Ga3 In1 S1 Se3 (space group P3m1, no. 156), -0.8% biaxial strain parallel to (0001) / PBE+D3(BJ) / (0001) out-of-plane strain 0.537 %
Hf2ZrTiO8 (space group Pmm2) / rSCAN (remark: doubtful: it includes the strain energy of another functional's geometry) / formation energy from the elements -3.68 eV per atom
Br1 Cs1 Ge1 I2 (space group Pmmm, no. 47), uniaxially strained by +2% along [100] / GW (G₀W₀@PBE) / calculated minimum direct band gap 2.595 eV
O6 Sn5 Zn1 (space group P4mm, no. 99) / optB88-vdW (remark: doubtful: it includes the strain energy of another functional's geometry) / formation energy from the elements -1.48 eV per atom
3C-SiC (space group F-43m) / PET-OMat-S (machine-learned potential) / V/N 10.5 Å³/atom [experiment: volume = 10.35 Å³/atom (diffraction)]
Mo1 N2 V1 (space group P4/mmm, no. 123), using the HfMoN2 cell parameters / HSE (remark: doubtful) / total magnetic moment per atom 0.05 μB per atom
fluorite-type CoSi2 (space group Fm-3m, no. 225), pressure: 5 GPa / LDA / frequency of the lowest Γ-point optical mode (negative values denote imaginary frequencies) 358.6 cm^-1
Ga1 In1 Se2 (space group P63mc, no. 186) / PET-OMat-S+D3(BJ) (machine-learned potential) / G_Hill 15.72 GPa / Hill-averaged Young's modulus 40.13 GPa / C11 72.36 GPa / C12 24.53 GPa / C13 11.80 GPa / C33 42.08 GPa
TaNbN2 (space group Imm2) / PET-OMAD-S (machine-learned potential) / formation energy from the elements -1.30 eV per atom
body-centered cubic Nb, pressure: 4 GPa / r²SCAN / density of states within about 0.2 eV of the Fermi energy 1.416 states/eV per atom / ⟨vF⟩ 5.984 10⁵ m/s
Fe3 Sn1 (space group Pm-3m, no. 221) / LDA / calculated band gap Eg 0.00 eV
Ge1 Si7 (space group P-43m, no. 215) / SevenNet-l3i5 (machine-learned potential) / G_Hill 46.38 GPa / Hill-averaged Young's modulus 118.7 GPa / C11 138.2 GPa / C12 65.42 GPa / C44 54.57 GPa
Al1 In1 O3 (space group R3, no. 146) / HSEsol / calculated minimum direct band gap 4.152 eV
chalcopyrite ZnSiAs2 / mBJ / average electron effective mass 0.38 m_0
Fe1 Mn1 Ti2 (space group P4/mmm, no. 123), (001) in-plane biaxial strain of +2.25%, no out-of-plane cell relaxation / GGA-PBE (remark: without LO-TO splitting) / highest optical phonon frequency at Γ 330 cm^-1
CSiO4 (space group C2) / revPBE (remark: doubtful: it includes the strain energy of another functional's geometry) / formation energy from the elements -1.59 eV per atom